Calculated properties

When MnPbSeTe (space group No. 31) is calculated with rSCAN (remark: not the ground state), the calculated E_gap is 0.4 eV. When Ba4SeS2Te (space group No. 47) ([001] axis strained uniaxially by +1.5%) is calculated with PBEsol, the calculated E_gap is 1.7 eV. We ran rVV10 on Hf2PtSe3STe2 (space group No. 8) and found that its calculated E_gap is 0.2 eV. We ran r2SCAN on Sc2ZnAl3 (space group No. 166) ((0001) biaxial strain, ε = +0.75%) and found that its calculated E_gap is 0.0 eV. We ran HSE06 on MgZnO2 (space group No. 115) (under 20 GPa) and found that its calculated E_gap is 4.1 eV. As measured, Mg0.5Zn0.5O (alloy) has a band gap of 4.5 eV (film, metastable solid solution). We ran DD-r²SCANH on ZnY2O4 (space group No. 227) and found that its calculated E_gap is 5.5 eV. We ran HSE06 on hexagonal diamond Si (space group P63/mmc) (+2% biaxial strain in the (11-20) plane) and found that its calculated E_gap is 0.8 eV. In experiments on unstrained Si (4-layer polytype, P63/mmc), the band gap is 1.2 eV (optical transmission). When Ag4Au2TaNbS8 (space group No. 115) is calculated with PBEsol, the calculated E_gap is 1.2 eV. We ran r2SCAN on Cu3Au-type Mn3Pt ([110] axis strained uniaxially by +1.2%) and found that its calculated E_gap is 0.0 eV. Experiment gives unstrained Mn3Pt (cubic L1_2, Pm-3m) a band gap of 0 eV (metallic, no gap). When Cs4TlCl5 (space group No. 79) ([100] axis strained uniaxially by +1.2%) is calculated with HSE06, the calculated E_gap is 5.2 eV. We ran r2SCAN on InGa2Al3Sb6 (space group No. 156) and found that its calculated E_gap is 0.4 eV. When Li2PdF3Cl (space group No. 38) is calculated with HSE06, the calculated E_gap is 2.1 eV. We ran LDA on Y4ZrNbZn6 (space group No. 12) and found that its calculated E_gap is 0.0 eV. When In5P3As2 (space group C2) is calculated with HISS, the calculated E_gap is 1.4 eV. As measured, In5P3As2 (alloy, F-43m) has a band gap of 0.93 eV (film, 4 K, photoluminescence). When LuNbAl4 (space group No. 216) is calculated with HSE06, the calculated E_gap is 0.0 eV. When InGaAsSb (space group No. 160) is calculated with HSE06, the calculated E_gap is 0.0 eV. When Mg2BeSe3 (space group No. 9) (cell parameters taken from Mg2BeS3) is calculated with HSEsol+SOC, the calculated E_gap is 3.2 eV. When Ba3SrHf2Se8 (space group C2) is calculated with HSE06, the calculated E_gap is 3.4 eV. When InAu2Sb (space group No. 6) (under uniaxial strain of +1.5% in the [010] direction, other dimensions fixed) is calculated with HSEsol+SOC (remark: doubtful: it relaxed to a cell whose proportions differ from the given one's by over 8%), the calculated E_gap is 0.0 eV. We ran rSCAN on ZnNbF6 (space group No. 149) (under 10 GPa) and found that its calculated E_gap is 0.0 eV. We ran HSEsol on NbWRuC3 (space group No. 8) and found that its calculated E_gap is 0.0 eV. We ran HSEsol on Rh3Pt6Zn2Cd (space group No. 12) and found that its calculated E_gap is 0.0 eV. We ran HSE06 on YPt2Al (space group P63/mmc) and found that its calculated E_gap is 0.0 eV. We ran evGW@r²SCAN on Li2PbGeCl6 (space group No. 146) and found that its calculated E_gap is 6.3 eV.